BEEF-vdW run on AuBeAs in No. 186 finished: mean atomic volume = 17.8 Å³/atom
PBEsol run on La4Pd3O8 in No. 139, +1.6% (001) biaxial strain finished: calculated bandgap energy = 0.00 eV
r2SCAN+D3(BJ)+SOC run on TaNbGe in No. 69 finished: mean atomic volume = 16.6 Å³/atom
r2SCAN-L run on Y2C in P-3m1 finished: mean atomic volume = 23.0 Å³/atom; vs experiment: Y2C (R-3m): volume 22.71 Å³/atom (diffraction)
rSCAN run on tellurium in No. 148 (remark: doubtful: it includes the strain energy of another functional's geometry) finished: E − E(P3121) = 24.63 meV per atom
PBEsol run on Li2CdSnSeSTe2 in No. 8 (remark: doubtful) finished: electron band mass = 0.24 m₀
r2SCAN run on ordered Ge0.875Si0.125 in No. 8, sheared by +4.5% between the [100] and [010] axes finished: mean nearest-neighbour distance = 2.423 Å, d_min(Ge–first shell) = 2.403 Å, maximum first-shell Ge–neighbour separation r_max = 2.467 Å
PBEsol run on WNi2Al3 in P4/mmm finished: frequency of the lowest Γ-point optical mode (negative values denote imaginary frequencies) = 93.08 cm⁻¹
HSE06 run on Sc2Ti4O11 in No. 12 finished: mean atomic volume = 11.7 Å³/atom
WC run on AlBAs2 in No. 115, -3% biaxial (100) strain at constant perpendicular cell length finished: strain energy E_s = 27.47 meV per atom, direction-averaged in-plane stress σ_ip (positive for tension) = -8.449 GPa
r2SCAN run on Ti2NbAl3 in No. 187 finished: formation energy from the elements = -0.26 eV per atom
optB88-vdW run on OsSi4P4 in P1 finished: calculated E_g (direct) = 1.880 eV
r2SCAN+D3(BJ) run on ordered GaTe0.5Se0.5 in No. 187 finished: mean atomic volume = 27.4 Å³/atom
PBEsol run on 2H delafossite cuprous aluminate, +0.8% (10-10) biaxial strain (remark: without LO-TO splitting) finished: ω_max(Γ) = 826 cm⁻¹; vs experiment: unstrained CuAlO2 (delafossite 3R, R-3m): highest zone-centre phonon 773 cm⁻¹ (powder, 300 K, Raman spectroscopy)
r2SCAN run on wurtzite CdS in P63mc, -1% uniaxial strain along [0001] (remark: without LO-TO splitting) finished: ω_max(Γ) = 297 cm⁻¹; vs experiment: CdS (F-43m): highest zone-centre phonon 246 cm⁻¹ (film, 4.1 nm, 100 K, in situ resonant Raman)
GFN1-xTB (tight binding) run on Mo3S5Te in Cm (remark: doubtful: it relaxed to a cell whose proportions differ from the given one's by over 8%) finished: frequency of the lowest Γ-point optical mode (negative values denote imaginary frequencies) = 108.5 cm⁻¹
HSE06 run on SrLaAuS3 in Cmcm, on the lattice of SrYAuS3 finished: mean nearest-neighbour distance = 2.623 Å, mean La-site bond distance (CN = 6) = 2.870 Å
HSE06 run on Ir2Ag5 in No. 12 finished: mean atomic volume = 16.7 Å³/atom
PBEsol run on InGaAl2Sb2As2 in Cm finished: formation energy from the elements = -0.20 eV per atom
LDA run on cesium niobate in No. 160 finished: mean atomic volume = 14.3 Å³/atom; vs experiment: CsNbO3 (P21/c): volume 18.67 Å³/atom (diffraction)
rVV10 run on Mo3S4Se2 in No. 156, lattice fixed to that of Zr3S4Se2 (remark: doubtful: two programs disagree under rVV10) finished: net magnetization = 0.67 μ_B/atom
r2SCAN run on germanium carbide in No. 166, -1% (0001) biaxial strain finished: a-axis lattice constant = 3.196 Å, c = 16.42 Å, density = 5.805 g cm⁻³, mean nearest-neighbour distance = 1.778 Å, d_min(Ge–first shell) = 1.982 Å, maximum first-shell Ge–neighbour separation r_max = 1.982 Å
PET-OMAD-S (machine-learned potential) run on Cu2CdGeTe4 in No. 121 finished: c44 = 25.92 GPa, Poisson's ratio ν_H in the Hill approximation = 0.333, longitudinal wave velocity of the polycrystalline aggregate = 3.543 km s⁻¹, isotropic aggregate V_S = 1.773 km s⁻¹, elastic-constant Debye temperature T_D = 194.7 K
PBEsol run on TiVSi in No. 129 finished: mean atomic volume = 14.1 Å³/atom